Within GGA-PBEsol, WCo3Cu2 [P4/mmm] is found to have a cell volume per atom of 11.5 Å3/atom.

Within HSE, BaAgI2Br [C2] is found to have a cell volume per atom of 40.0 Å3/atom.

BaSr2Zn3O6 [C2] was studied in HISS, where its cell volume per atom equals 15.5 Å3/atom.

Within r2SCAN+rVV10+SOC, LaRu2SiGeN [I4mm] is found to have a cell volume per atom of 16.6 Å3/atom.

Within HSE, TiRh2Al3 [P4/mmm] (+0.75% biaxial strain in the (001) plane) is found to have a cell volume per atom of 14.2 Å3/atom.

Measurements on PbSe (Fm-3m) find a volume of 28.71 Å³/atom (diffraction). PbSe [R3m] was studied in GGA-PBEsol, where its cell volume per atom equals 32.8 Å3/atom.

GaAl7N8 [P3m1] was studied in PET-OMAD-S (machine-learned potential), where its cell volume per atom equals 10.6 Å3/atom.

Within GGA-PBEsol, Tl6WO12 [R-3] is found to have a cell volume per atom of 13.6 Å3/atom.

Within r2SCAN-L, V3Al [P4/mmm] (-2.4% biaxial strain in the (100) plane) is found to have a cell volume per atom of 13.5 Å3/atom.

Within Hartree-Fock, rhombohedral BiAlO3 (remark: doubtful) is found to have a cell volume per atom of 11.6 Å3/atom.

Mg2ZnCdIn2 [P-4m2] was studied in rMS-RPBEl, where its cell volume per atom equals 23.8 Å3/atom.

In the lab, unstrained CdO (Fm-3m) shows a volume of 12.95 Å³/atom (diffraction). CdO [R3m] (-2% uniaxial strain along [0001]) was studied in B3LYP+SOC, where its cell volume per atom equals 16.7 Å3/atom.

Within GGA-PBEsol, MgCN2 [P63/mmc] (at 4.5 GPa) is found to have a cell volume per atom of 10.4 Å3/atom.

Within PET-MAD-S 1.6 (machine-learned potential), CuAuAl2S4 [I-4] is found to have a cell volume per atom of 19.6 Å3/atom.

Within BEEF-vdW, CoNi3Si8 [Pm-3m] (-0.75% uniaxial strain along [110]) is found to have a cell volume per atom of 13.1 Å3/atom.

InAlS2 [I212121] was studied in PET-OMAD-S (machine-learned potential), where its cell volume per atom equals 25.4 Å3/atom.

In experiments on unstrained SiO2 (C2221), the volume is 15.08 Å³/atom (diffraction). orthorhombic tridymite (SiO2) [C2221] (-2% uniaxial strain along [001]) was studied in Vashishta (force field), where its cell volume per atom equals 14.1 Å3/atom.

monoclinic Cu2SiS3 (+3% biaxial strain in the (001) plane) was studied in r²SCAN, where its cell volume per atom equals 18.1 Å3/atom.

Within PBEsol+D3(BJ), Mg2HgZnTe4 [P3m1] is found to have a cell volume per atom of 31.1 Å3/atom.

Within r²SCAN, Pt2Cu5Ni [I4/mmm] (+2% biaxial strain in the (100) plane) is found to have a cell volume per atom of 12.7 Å3/atom.

HfNbMo [Imma] was studied in GGA-PBEsol, where its cell volume per atom equals 18.4 Å3/atom.

Within r2SCAN+SOC, La2SbTe [R-3m] is found to have a cell volume per atom of 34.8 Å3/atom.

ZrTiGe2O8 [Immm] (at 10 GPa) was studied in rev-vdW-DF2+U, where its cell volume per atom equals 10.4 Å3/atom.

SnGe [Pmma] (at 4 GPa) was studied in SOGGA, where its cell volume per atom equals 26.5 Å3/atom.